crystal  space group  case  method  remark  result  lab value
Nb2TaVGe2  Immm  -  PBEsol  -  energy of formation -0.45 eV per atom  -
Co3PdPt2 intermetallic  Amm2  FM  PBEsol  -  lattice constant a 4.242 Å; lattice constant b 2.667 Å; lattice constant c 13.65 Å; density 14.48 g/cm³; mean distance to the nearest neighbour 2.568 Å  -
strontium rhodium phosphide (SrRh4P3)  P4/mmm  -  PBEsol  -  energy of formation -0.90 eV per atom  -
Pb2CaB6O12  R-3  biaxially strained by -0.75% in the (0001) plane  r2SCAN+rVV10  -  computed band gap 4.66 eV  -
Bi3SbTe6  R-3m  under an applied pressure of 6 GPa  HSE06  -  computed band gap 0.41 eV  -
L12 Pt3Ag  Pm-3m  [110] axis strained uniaxially by +1%  HSE06  doubtful  density of states within about 0.2 eV of the Fermi level 0.548 states/eV per atom  -
Rh5Ni4 intermetallic  C2/m  -  PBEsol+DMFT  -  computed band gap 0.00 eV  -
Lu3Cu3SeS5  P31m  +3% shear strain between [1-100] and [11-20]  SevenNet-0 (machine-learned potential)  -  energy relative to the unstrained cell 1.949 meV/atom; shear stress 1.032 GPa  -
Zr5CdPb3  P63/mcm  -0.5% biaxial strain in the (0001) plane  r2SCAN  -  strain normal to the (0001) plane 0.278 %  -
LiAlSe2 (lithium aluminum selenide)  I-42d  -  HSE06  -  computed smallest direct gap 4.000 eV; hole mass (harmonic mean over directions) 0.565 m_e  LiAlSe2 (Pna21): band gap = 3.6 eV (powder, optical band gap)
4H-silicon carbide  -  applied [1-100]–[0001] shear of +1.2%  HSE06  -  mean distance to the nearest neighbour 1.877 Å; shortest distance from C to its first shell of neighbours 1.875 Å; longest distance from C to its first shell of neighbours 1.890 Å  -
ScMn2Ga4 intermetallic  I4/mmm  -  r2SCAN+SOC  -  density of states within about 0.2 eV of the Fermi level 0.562 states/eV per atom; largest spin moment on one atom 3.309 μB; largest orbital moment on one atom, in size 0.007 μB  -
CSe2 (carbon diselenide)  Pnma  under an applied pressure of 2 GPa  HSE06+D3  -  longest distance from C to its first shell of neighbours 1.686 Å; change in volume -22.90 %  -
Ba4P2S  Fd-3m  -  PBEsol  -  bulk modulus 31 GPa  -
Y5CoHg4 intermetallic  P4/mmm  under an applied pressure of 2 GPa  HSE03  -  computed band gap 0.00 eV  -
GeBiSe  C2/m  cell parameters taken from GeSbSe  r2SCAN+D3(BJ)  -  density of states within about 0.2 eV of the Fermi level 0.065 states/eV per atom  -
RuPt2AgAl4 intermetallic  R-3m  -  r2SCAN  -  density 10.27 g/cm³; mean distance to the nearest neighbour 2.590 Å; lattice constant a 4.301 Å; lattice constant c 21.42 Å; mean distance from the Al site to its 8 nearest neighbours 2.649 Å  -
Hf3Mo2C2N3  R3m  at 5 GPa  r2SCAN+SOC  -  density of states within about 0.2 eV of the Fermi level 0.354 states/eV per atom  -
zirconium palladium silicide (ZrPdSi)  Pnma  biaxially strained by +3% in the (001) plane  HISS  -  computed band gap 0.00 eV  -
TiCo4Al3 intermetallic  I4/mmm  under an applied pressure of 9 GPa  WC  -  net moment 0.10 μB per atom  -
CdZrSi2O7  C2  [100] axis strained uniaxially by -1.5%  LDA  -  computed smallest direct gap 3.703 eV  -
TiPt3Al5 intermetallic  Imm2  [100] axis strained uniaxially by +1%  PBEsol  -  volume 17.4 Å³ per atom  -
aluminum iridium oxide (Al3IrO)  R-3c  -  PBEsol  -  computed band gap 0.00 eV  -
Hf2SnS4Se2  P3m1  at 0.5 GPa  HSE06+D3  -  lattice constant a 3.665 Å; lattice constant c 18.14 Å; density 5.995 g/cm³; mean distance to the nearest neighbour 2.569 Å; shortest distance from S to its first shell of neighbours 2.529 Å; longest distance from S to its first shell of neighbours 2.564 Å  -